Computed values

According to ωB97X, rhombohedral InAuS2 (R-3m) has a theoretical band gap of 6.3 eV.

At the HSE06 level, rhombohedral Cd5PbTe6 (R3) shows a formation energy of -0.5 eV per atom.

According to HSE06, tetragonal Mo2H (I41/amd) has a bulk modulus of 257 GPa.

At the LDA level, Nb2Ru (P-3m1) shows a volume of 16 Å³ per atom.

At the r2SCAN level, ZnTi2N MAX phase (-2.4% uniaxial strain parallel to [1-100]) shows a volume of 13 Å³ per atom.

At the r2SCAN level, Ru6Ge2Si (P-6) shows a formation energy of -0.1 eV per atom.

At the EAM (force field) level, cubic W (Pm-3n) (+0.5% uniaxial strain parallel to [110]) shows a volume of 15 Å³ per atom. As measured, unstrained W (Pm-3n) has a volume of 16.42 Å³/atom (diffraction).

At the HISS+SOC level, InAl3P2SbAs (Amm2) (at 1.5 GPa) shows a theoretical band gap of 0.7 eV.

According to N12, tetragonal InK2H5 (P4/mmm) has a formation energy of 0.1 eV per atom.

According to MACE-MPA-0 (machine-learned potential), Hf4CuGa (I422) (remark: without LO-TO splitting) has a highest zone-center phonon of 178 cm⁻¹.

At the HSE06 level, zinc-blende CdTe (F-43m) (+1.5% uniaxial strain along [110]) shows a theoretical band gap of 1.5 eV. Measurements on unstrained CdTe (zincblende, F-43m) find a band gap of 1.43 eV (298 K).

According to HISS, Rb2PbCl6 (Fm-3m) has a theoretical smallest direct gap of 2.921 eV.